Computed values

compound  space group  system  method  calculated band-gap energy [eV]  experiment
Bi2O2Se(101) slab  I4/mmm, No. 139  thickness t = 11.1 Å  PW91  1.3  -
TaNbW2CN3  P4mm  -  PBEsol  0.0  -
Cs3Rb3Cl3IBr2  Cmm2  -  HSE06  5.4  -
GeSb2Se2Te2  R3m, No. 160  -  r2SCAN  0.4  -
SrCdAl2Sb  P3m1, No. 156  -  LAK  0.0  -
BaCaF4(11-20) slab  R-3m, No. 166  thickness t = 8.3 Å  PBE0@PBE  8.2  -
anatase-type SnO2(100) slab  -  thickness t = 8.0 Å  HSE06@PBE  3.3  bulk SnO2 (P42/mnm): band gap 3.6 eV (bulk)
TiCu  P-6m2  (11-20) surface, 4.0 Å film  LDA  0.0  -
InAlGaAs3(110) slab  C2221, No. 20  thickness t = 16.5 Å  HSE06@PBE  0.8  -
HfTi2ZrS8  P2/m, No. 10  -  LDA  0.0  -
rocksalt CaSe  Fm-3m, No. 225  -  PBEsol  1.9  band gap 3.85 eV
AgAlSSe(010) slab  Cc, No. 9  thickness t = 4.1 Å  HSE06  3.6  -
Cs3BrI2(100) slab  Cmmm, No. 65  thickness t = 6.3 Å  PBE0@PBE  5.0  -
Pd  -  -  r2SCAN+rVV10  0.0  band gap 0 eV (a metal, no gap)
NbMn  Cmmm  -  PBE  0.0  -
Ni3Sn4  C2/m  (001) surface, 15.3 Å film  LDA  0.0  bulk Ni3Sn4 (C2/m): band gap 0 eV (metallic, no gap)
InBSb2(11-20) slab  P3m1, No. 156  thickness t = 6.1 Å  LDA  0.0  -
Mg3ZnSe4(11-20) slab  R-3m, No. 166  thickness t = 5.7 Å  PBE+D3(BJ)  0.0  -
CuAl  -  slab cut parallel to the (110) plane, roughly 10 angstroms thick  PBEsol  0.0  -
SnGeSe2  Pmc21, No. 26  two-dimensional crystal, thickness 1 layer  rev-vdW-DF2  1.0  -
InGaAlP3  Cm  (010) surface, 6.0 Å film  HSE06@PBE  1.3  -
In2Al2N3P  Cm, No. 8  -  HSE06  0.6  -
Sn3PtSe8  C2/m, No. 12  two-dimensional crystal, thickness 1 layer  PBE0@PBE  2.2  -
C54-TiSi2(100) slab  -  thickness t = 4.8 Å  LDA  0.0  bulk TiSi2 (face-centred orthorhombic, Fddd): band gap 0 eV (a metal, no gap)